Computed values

- Br3LuSb (P-3, #147): vdW-DF3-opt2 volume per atom 33.5 Å^3/atom
- Ni3PtN (Pm-3m): DFT-r2SCAN volume per atom 10.7 Å^3/atom
- Cu3VSe4 (I-42m): DFT-r2SCAN calculated density 5.59 g cm⁻³, energy above the convex hull of competing phases 148 meV per atom, cohesive energy per atom 3.74 eV atom⁻¹
- zinc silicate-III (Pnma, #62): DFT-r2SCAN volume per atom 12.4 Å^3/atom; vs observed: Zn2SiO4 (R-3): volume 12.52 Å³/atom (diffraction)
- La9Ni38 (R-3m, #166): DFT-r2SCAN formation energy per atom -0.23 eV atom⁻¹
- NbS3-I (P-1), (001) surface, against: TiO2: band alignment (HSE06, as a correction to r2SCAN+rVV10) HSE06 electron injection barrier from rutile TiO2 at the most stable facet 0.68 eV, HSE06 hole injection barrier from rutile TiO2 -2.97 eV, HSE06 minimum band offset relative to rutile TiO2 -2.97 eV
- Mn6Si2B (P-62m), interstitial H: DFT-r2SCAN (remark: in a cell of 18 atoms) single-atom hydrogen binding energy in the host -0.12 eV, volume change on inserting one H atom 2.8 Å³
- Ga2Hg2Pt2Rh (I4/mmm, #139): DFT-PBEsol net spin moment 0.00 Bohr magnetons per atom
- AlGePd2(10-2) surface (P2_1, #4): DFT-r2SCAN surface energy per unit area 0.98 J m⁻²
- Ti4Pt15Bi (R-3m): DFT-r2SCAN bulk elastic modulus 205 GPa
- Se2SnSr (P4/nmm, #129): optB86b-vdW formation energy per atom -1.29 eV atom⁻¹
- Ca3F16Mg5 (C2/c, #15): r2SCAN+rVV10 net spin moment 0.00 Bohr magnetons per atom
- V3Mo2Re4N8 (P31m): DFT-r2SCAN net spin moment 0.01 Bohr magnetons per atom
- LaSc4GeN3 (Cmcm): DFT-r2SCAN formation energy per atom -1.70 eV atom⁻¹
- Cl15GdLi31O8P (P4mm, #99): DFT-r2SCAN volume per atom 13.8 Å^3/atom
- Cu2Ga3Al3TeS9 (P1): DFT-r2SCAN calculated density 3.65 g cm⁻³, energy above the convex hull of competing phases 41 meV per atom, cohesive energy per atom 3.98 eV atom⁻¹
- HfS3Sn (R-3, #148): HSE06+D3 formation energy per atom -1.18 eV atom⁻¹
- AuCa8O48Ta15(01-1) surface (P1, #1): DFT-r2SCAN (remark: perhaps lowered by a distortion) surface energy per unit area 1.21 J m⁻²
- CaO9Si4 (C2/m, #12): DFT-r2SCAN net spin moment 0.00 Bohr magnetons per atom
- Ba2In2NSr2 (I4_1/amd, #141): r2SCAN+rVV10 formation energy per atom -0.62 eV atom⁻¹
- BGdMgO4 (P2_1/c, #14): DFT-r2SCAN formation energy per atom -3.12 eV atom⁻¹
- AuBi2Te5 (R-3m, #166): RPBE (remark: on (0001)) DFT-RPBE potential of zero charge (pzc) -0.23 V, Cdl (RPBE) 14.3 μF/cm²
- Ag10BaLa (Pmmm, #47): DFT-r2SCAN calculated energy gap 0.00 eV
- C2Hf3Tl2 (R-3m, #166): DFT-r2SCAN formation energy per atom -0.64 eV atom⁻¹